BiScK2Te4 (space group P2/m, monoclinic); r²SCAN; mh* (harmonic average over directions): 0.688 m0
CuKCs2F6 double perovskite, (111) biaxial strain, ε = -1.6%; WC; calculated bandgap: 1.03 eV
HfTaPd10 (space group C2/m); GGA-PBEsol; V/N: 15.0 Å³/atom
InS (space group Pnnm), -0.5% biaxial strain in the (100) plane; r²SCAN; a: 4.756 Å; b-axis lattice constant: 10.60 Å; c: 3.943 Å; ρ_calc: 4.905 g/cm^3; average distance from each atom to its closest neighbor: 2.523 Å; shortest S–neighbor distance in the first coordination shell: 2.523 Å; vs observed: InS (orthorhombic, Pnnm): a = 4.451, b = 10.65, c = 3.946 Å (single crystal, 275 K, single-crystal X-ray diffraction, on the paper's own axes); unstrained InS (Pnnm): density 5.18 g/cm³
strontium digermanide (space group R-3m, rhombohedral); MACE-MPA-0 (machine-learned potential); bulk modulus B: 48 GPa
In5AlAs3Bi3 (space group P3m1, trigonal), -2% strain applied along the [11-20] axis; GGA-PBEsol; V/N: 31.6 Å³/atom
Ga2In2PSb3 (space group Cm, monoclinic); LDA; ΔEf: -0.15 eV per atom
ordered Ge0.25Si0.75 (space group C2/m, monoclinic); HSE06; ρ_calc: 3.141 g/cm^3; average distance from each atom to its closest neighbor: 2.363 Å; a: 12.88 Å; b-axis lattice constant: 3.888 Å; c: 6.726 Å; angle β between the conventional lattice vectors a and c: 100.0 degrees
Al6AgCuW4 (space group C2/m, monoclinic); LDA; V/N: 14.5 Å³/atom
ZrAg3NaSe4 (space group P-43m, cubic), (111) biaxial strain, ε = +2%; r²SCAN; lowest q = 0 optical phonon frequency ν_opt (minus sign if imaginary): 34.94 1/cm; one-third of the trace of the high-frequency dielectric tensor: 5.185; long-wavelength index of refraction (isotropic average): 2.277
silver zinc tin sulfide (space group Pc, monoclinic); r²SCAN; lowest q = 0 optical phonon frequency ν_opt (minus sign if imaginary): 33.61 1/cm
PbTiBa2O6 (space group Fm-3m, cubic); HISS; calculated bandgap: 3.70 eV
alpha-germanium telluride; HSEsol; calculated bandgap: 0.75 eV; vs observed: optical gap 0.5 eV
GaRuSr2 (space group R3m, rhombohedral), (0001) biaxial strain, ε = -1.5%; GGA-PBEsol; calculated bandgap: 0.00 eV
BaRa3O4 (space group Cmmm, orthorhombic), keeping the Ra3SrO4 lattice; HISS+SOC; calculated bandgap: 3.13 eV
VZn2AcN4 (space group I-42m, tetragonal); GGA-PBEsol; ΔEf: -0.73 eV per atom
Al4Ni3Fe (space group P4/mmm, tetragonal), (100) biaxial strain, ε = +1.2%; r²SCAN (remark: without LO-TO splitting); ω_max(Γ): 370 1/cm
Tl3AgP2Se2 (space group P-4m2, tetragonal); SOGGA11-X (remark: doubtful: the run may have ended in a false, metastable or unconverged electronic or spin state); calculated Eg^dir: 0.940 eV
BiCa2SbO6 (space group R-3, rhombohedral), 2 GPa; HSE06; calculated Eg^dir: 4.297 eV
V3PdN (space group Pm-3m); GGA-PBEsol; ρ_calc: 7.708 g/cm^3; average distance from each atom to its closest neighbor: 2.106 Å; a: 3.890 Å; Pd-site bond length averaged over the 12 nearest neighbours: 2.751 Å
Bi2HgAgAs2 (space group Pm, monoclinic); r²SCAN; bulk modulus B: 41 GPa
V6IrGe (space group Pm-3); HSE06; calculated bandgap: 0.00 eV
ordered Rb0.5Na2.5P (space group P3m1, trigonal); PET-OMat-S (machine-learned potential); V/N: 27.8 Å³/atom
AlCu2Ru (space group F-43m, cubic); HSE06; calculated bandgap: 0.00 eV